{"compound": "CdF2", "space_group": "P42/mnm", "method": "HSE06", "heat of formation [eV per atom]": -2.3, "experiment": "CdF2 (Fm-3m): formation enthalpy = -700.4 kJ/mol (298 K, fluorine bomb calorimetry)"}
{"compound": "Sn2TeS6", "space_group": "P-31m", "method": "r2SCAN+rVV10", "heat of formation [eV per atom]": -0.3}
{"compound": "Al9Mg2Y3", "space_group": "Immm", "method": "PBE", "heat of formation [eV per atom]": -0.3}
{"compound": "AlPtSc", "space_group": "P-62m", "method": "r2SCAN", "heat of formation [eV per atom]": -1.2}
{"compound": "Be2MnP2", "space_group": "P-4m2", "method": "r2SCAN+rVV10", "heat of formation [eV per atom]": -0.4}
{"compound": "Sn4Zn3Y4", "space_group": "R3m", "system": "spin-restricted", "method": "r2SCAN", "heat of formation [eV per atom]": -0.7}
{"compound": "AlO2H", "space_group": "Cmc21", "method": "r2SCAN+D4", "heat of formation [eV per atom]": -2.5, "experiment": "formation enthalpy = -996.1 kJ/mol (calorimetry)"}
{"compound": "tavorite-type FeSO4F", "space_group": "C2/c", "method": "r2SCAN", "heat of formation [eV per atom]": -1.7}